DFT results

At the GGA-PBE level, MgScLuO4 (No. 107) shows an energy of formation of -2.9 eV/atom. According to MACE-MPA-0+D3(BJ) (machine-learned potential), TiYAl2O6 (No. 44) has a lowest optical phonon at the zone centre (negative if imaginary) of -140.7 cm⁻¹. According to GGA-PBE, KSrCO3F (No. 187) (-1% (0001) biaxial strain) has a calculated band gap of 4.1 eV. In the lab, unstrained KSrCO3F (P-6m2) shows an optical gap of 6.36 eV (single crystal, UV transmission cut-off wavelength). At the GGA-PBE level, Sn3GeSi2N8 (No. 6) (+2% axial strain in the [001] direction) shows a volume of 14 Å³/atom. At the r²SCAN level, MoSiC2 (P3m1) (at 4 GPa) shows a density of states within about 0.2 eV of the Fermi level of 0.427 states/eV per atom. According to r²SCAN, VCuCl2F (C2/m) (at 3 GPa) (remark: doubtful) has a calculated band gap of 1.3 eV. At the GGA-PBE level, Y3CoGa10 (No. 47) shows a lattice constant a of 4.116 Å, a lattice constant b of 4.220 Å and a lattice constant c of 15.46 Å. At the rev-vdW-DF2 level, Mg2SnGeO4 (No. 8) shows a shortest distance from Ge to its first shell of neighbours of 1.926 Å and a longest distance from Ge to its first shell of neighbours of 2.263 Å. According to DFT-LDA, δ-tantalum(III) nitride has a volume of 10 Å³/atom. In experiments on TaN (P6/mmm), the volume is 11.28 Å³/atom (diffraction). At the MEAM (force field) level, FeMnNi (No. 42) shows a bulk modulus of 161 GPa. According to MACE-MPA-0 (machine-learned potential), Ca3SnTi2O9 (No. 65) has a volume of 12 Å³/atom. According to GGA-PBEsol, In2GaN3 (P3m1) (-3% biaxial strain in the (0001) plane) has a lattice constant a of 3.314 Å, a lattice constant c of 17.08 Å, a density of 6.980 g/cm³, a mean distance to the nearest neighbour of 2.023 Å, a shortest distance from Ga to its first shell of neighbours of 1.915 Å and a longest distance from Ga to its first shell of neighbours of 2.008 Å. According to GGA-PBE, CoRuAl2 (No. 225) has a Poisson's ratio (Hill average) of 0.255, a longitudinal speed of sound in a polycrystal of 6.954 km/s, a transverse speed of sound in a polycrystal of 3.990 km/s and an elastic Debye temperature of 566.4 K. According to GGA-PBEsol, AuLi3Se2 (No. 67) has a volume of 25 Å³/atom. At the rev-vdW-DF2 level, CdI2-type iron dibromide (No. 164) (-1% axial strain in the [11-20] direction) shows a volume of 24 Å³/atom. Experiment gives unstrained FeBr2 (P-3m1) a volume of 25.63 Å³/atom (293 K, diffraction). At the DFT-LDA level, common salt (remark: without LO-TO splitting) shows a top optical phonon of 195 cm-1. When NaCl (Fm-3m) is measured, the highest zone-centre phonon is 164 cm⁻¹ (film, far-infrared transmission). According to HSE06@PBE, 6H-zinc monosulfide (No. 186) (-4.5% (0001) biaxial strain) has a calculated band gap of 3.2 eV. Experiment gives unstrained ZnS (6H, P63mc) a band gap of 3.84 eV. According to WC, Hf2Ti3N5 (No. 12) (-1.6% (001) biaxial strain) has a volume of 10 Å³/atom. At the r²SCAN level, Sc4AlN5 (No. 166) shows a calculated band gap of 0.5 eV. At the MACE-MPA-0 (machine-learned potential) level, lutetium orthoniobate (No. 4) shows a lowest optical phonon at the zone centre (negative if imaginary) of 108.7 cm⁻¹. According to DFT-LDA, Ta4AlGeC2 (No. 187) has a density of states within about 0.2 eV of the Fermi level of 0.350 states/eV per atom. According to GGA-PBE, CoNiSi4 (No. 166) has a density of states within about 0.4 eV of the Fermi level of 0.220 states/eV per atom. According to r²SCAN, TlTiV2F10 (No. 43) has a net moment of 0.0 μB/atom. At the GGA-PBE level, cuprokalininite (copper thiochromite) (at 5 GPa) shows a net moment of 0.7 μB/atom. Experiment gives CuCr2S4 (spinel, Fd-3m) at ambient pressure a saturation moment per atom of 0.654 μB (4 K). According to GGA-PBEsol, HfZrTiN3 (No. 156) (-0.5% (0001) biaxial strain) has a density of states within about 0.2 eV of the Fermi level of 0.337 states/eV per atom, an energy relative to the unstrained cell of 0.830 meV/atom and a mean in-plane stress, positive in tension of -2.360 GPa. According to HSEsol, Na2IrO3 (C2/m) (+2.4% uniaxial strain along [010]) has a net moment of 0.2 μB/atom. According to SevenNet-0+D3(BJ) (machine-learned potential), ilmenite-type lithium metaniobate has a volume of 11 Å³/atom. As measured, LiNbO3 (R-3) has a volume of 11.26 Å³/atom (diffraction). At the PET-MAD-S 1.6 (machine-learned potential) level, hcp Fe (P63/mmc) shows a shear modulus (Hill average) of 158.8 GPa, a Young's modulus (Hill average) of 398.0 GPa, an elastic constant C11 of 490.7 GPa, an elastic constant C12 of 154.3 GPa, an elastic constant C13 of 144.5 GPa and an elastic constant C33 of 550.3 GPa. Experiment gives Fe (Im-3m) a shear modulus of 80.26 GPa (298 K, 99.9% Fe). Experiment gives Fe (α, Im-3m) a Young's modulus of 210 GPa (293 K). At the CHGNet 0.3.0 (machine-learned potential) level, BaSrTiZrO6 (No. 216) shows a volume of 14 Å³/atom. According to MACE-MPA-0 (machine-learned potential), Fe4Pd (No. 69) has a bulk modulus of 183 GPa. At the vdW-DF-C09 level, HfZr3O8 (No. 47) shows a mean electron mass of 0.77 m_e. According to SCAN, Zr2TiPdSi4 (No. 6) (+4.5% axial strain in the [001] direction) has a density of states within about 0.2 eV of the Fermi level of 0.389 states/eV per atom.